Lu<sub>4</sub>Sb<sub>3</sub>P in Pm-3m / PBE+D4 / bulk modulus B<sub>0</sub>: 73 GPa
hafnium titanium oxide (Hf<sub>3</sub>TiO<sub>8</sub>) in Amm2, in the unit cell of Hf<sub>3</sub>ZrO<sub>8</sub> / DFT-PBEsol (remark: without LO-TO splitting) / highest Γ-point phonon frequency: 705 cm⁻¹
GeSi<sub>4</sub>C<sub>5</sub> in Cm / DFT-PBEsol / volume per atom: 11 A^3/atom
tungsten molybdenum sulfide (WMo<sub>3</sub>S<sub>8</sub>) in Imm2 / GFN1-xTB (tight binding) (remark: doubtful) / directional harmonic mean hole mass ⟨1/m<sub>h</sub>*⟩⁻¹: 1.191 m0
brannerite cadmium metavanadate, +3% (010) biaxial strain, out-of-plane dimension fixed / AM05 / directional harmonic mean hole mass ⟨1/m<sub>h</sub>*⟩⁻¹: 1.338 m0 / strain energy per atom: 10.15 meV atom⁻¹ / direction-averaged in-plane stress σ<sub>ip</sub> (positive for tension): 3.809 GPa
CdI2-type nickel dioxide, +1.5% (0001) biaxial strain, out-of-plane dimension fixed / DFT (LDA) / lowest optical-branch frequency at the BZ center (negative for an imaginary mode): 495.8 cm⁻¹
sodium platinum hydride (Na<sub>2</sub>PtH<sub>4</sub>) in I4/mmm, +3% (100) biaxial strain, out-of-plane dimension fixed / DFT-PBEsol / strain energy per atom: 3.723 meV atom⁻¹ / direction-averaged in-plane stress σ<sub>ip</sub> (positive for tension): 1.650 GPa
alpha-Sn in Fd-3m / DFT-PBE / Vickers hardness (empirical model): 3.095 GPa / longitudinal sound velocity v<sub>l</sub> (polycrystalline): 3.433 km s⁻¹ / transverse elastic wave velocity in the polycrystal: 1.956 km s⁻¹ / Debye temperature (elastic): 194.6 K; vs expt.: Debye temperature = 210 K (gray, calorimetric, low-temperature limit); Sn (I41/amd): transverse speed of sound = 1.67 km/s (298 K); Sn (bct, I41/amd): Vickers hardness = 5 kgf/mm² (annealed); Sn (phase not stated): longitudinal speed of sound = 3.32 km/s (bulk (plate) velocity)
Ag<sub>3</sub>Cu<sub>3</sub>Sn<sub>2</sub> intermetallic in P-6m2, +2.4% [1-100] uniaxial strain / LAK / DOS near E<sub>F</sub> (about ±0.2 eV): 0.248 states/eV per atom
Ga2YBN4 in Cm, #8 / HSEsol / calculated direct gap E<sub>g</sub>,dir: 2.659 eV
hafnium platinum selenide (HfPtSe<sub>4</sub>) in P2/m / LAK (remark: doubtful: it includes the strain energy of another functional's geometry) / E<sub>form</sub>: -0.8 eV per atom
hafnium tungsten titanium oxide (HfWTi<sub>2</sub>O<sub>8</sub>) in Cm, +4.5% [010] uniaxial strain / DFT (r2SCAN) / maximum first-shell O–neighbour separation r<sub>max</sub>: 2.247 angstrom / mean lateral strain ε<sub>lat</sub>: -1.039 %
MoSeTe in P-6m2, ordered P-6m2 structure with 7% unlike-atom pairs / DFT (LDA) (remark: doubtful: it includes the strain energy of another functional's geometry) / E<sub>rel</sub> (reference: P-6m2 ordering, 0% unlike pairs): -1.558 meV atom⁻¹
lithium tantalum niobium oxide (Li<sub>2</sub>TaNbO<sub>6</sub>) in R-3, (0001) biaxial strain, ε = +3% / PBE0@PBE / calculated band gap E<sub>g</sub>: 5.4 eV
magnesium cadmium sulfide (MgCdS<sub>2</sub>) in P3m1, +4.5% strain along [11-20], no Poisson relaxation / HSE06@PBE / calculated band gap E<sub>g</sub>: 2.6 eV
indium gallium telluride (InGa<sub>3</sub>Te<sub>4</sub>) in P3m1, (0001) biaxial strain, ε = +1% / MACE-MPA-0+D3(BJ) (machine-learned potential) / volume per atom: 31 A^3/atom
dicopper tin trisulfide in Cc / LAK (remark: doubtful: it includes the strain energy of another functional's geometry) / E<sub>form</sub>: -0.5 eV per atom; vs expt.: formation enthalpy = -264 kJ/mol (from its formation enthalpy from sulphides)
ZrSi<sub>4</sub>CGe<sub>4</sub> in Cm / DFT-PBEsol / density ρ: 4.368 g/cm³ / mean nearest-neighbour (NN) spacing: 2.210 angstrom / cell parameter a: 13.23 angstrom / b-axis length: 3.468 angstrom / lattice parameter c: 9.570 angstrom / ∠(a, c) of the conventional cell: 118.8 deg
Hg4SSeTe2 in P3m1 / Stillinger-Weber (force field) / VRH shear modulus G: 16.25 GPa / VRH Young's modulus: 43.87 GPa / second-order elastic constant C<sub>11</sub>: 70.05 GPa / second-order elastic constant C<sub>12</sub>: 38.87 GPa / second-order elastic constant C<sub>13</sub>: 35.87 GPa / second-order elastic constant C<sub>33</sub>: 77.37 GPa
gallium aluminum oxide (Ga<sub>3</sub>AlO<sub>6</sub>) in Cm, (001) biaxial strain, ε = +1% / GFN1-xTB (tight binding) / strain energy per atom: 1.761 meV atom⁻¹ / direction-averaged in-plane stress σ<sub>ip</sub> (positive for tension): 2.510 GPa
PtAgGa<sub>4</sub> intermetallic in P4/mmm / DFT-PBE / volume per atom: 20 A^3/atom
epsilon-bismuth oxide / PBE+D4 / calculated band gap E<sub>g</sub>: 2.1 eV; vs expt.: Bi2O3 (phase not stated): band gap = 2.8 eV (n-type electrode)
Mo<sub>4</sub>Se<sub>3</sub>S<sub>5</sub> in Cm / PBE+D3(BJ) / directional harmonic mean hole mass ⟨1/m<sub>h</sub>*⟩⁻¹: 0.802 m0
cesium titanium tin chloride (Cs<sub>4</sub>TiSnCl<sub>12</sub>) in P4/mmm, under an applied pressure of 0.5 GPa / DFT-PBEsol / volume per atom: 29 A^3/atom
GeInSb<sub>3</sub>S<sub>7</sub> in P3m1, in the unit cell of GeBiSb<sub>3</sub>S<sub>7</sub> / B3LYP / calculated band gap E<sub>g</sub>: 1.6 eV
Cr<sub>2</sub>OSI<sub>2</sub> in Pmm2 / r²SCAN+rVV10 / largest atomic spin magnetic moment: 3.104 μB
Sn<sub>3</sub>SSe<sub>2</sub> in Immm / PET-OMat-S (machine-learned potential) (remark: without LO-TO splitting) / highest Γ-point phonon frequency: 158 cm⁻¹
cubic lead titanate in Pm-3m, in the unit cell of BaTiO<sub>3</sub> / DFT (r2SCAN) / calculated direct gap E<sub>g</sub>,dir: 1.980 eV
lithium niobium oxide (Li<sub>2</sub>Nb<sub>4</sub>O<sub>11</sub>) in C2/m, under an applied pressure of 9 GPa / PBE+D3(BJ) / maximum first-shell Nb–neighbour separation r<sub>max</sub>: 2.069 angstrom / relative volume variation: -11.79 %
TaWMo<sub>2</sub> intermetallic in P2/m, +2% (001) biaxial strain, out-of-plane dimension fixed / DFT-PBE / DOS near E<sub>F</sub> (about ±0.2 eV): 0.432 states/eV per atom / average band velocity magnitude at E<sub>F</sub>: 6.922 10⁵ m/s / strain energy per atom: 22.36 meV atom⁻¹ / direction-averaged in-plane stress σ<sub>ip</sub> (positive for tension): 10.56 GPa
PbMnCl<sub>2</sub>I<sub>2</sub>, isolated sheet, biaxially strained in plane by +2.4% / HSE03 / largest atomic spin magnetic moment: 4.559 μB
NbW intermetallic in R-3m / DFT-PBE / E<sub>form</sub>: 0.4 eV per atom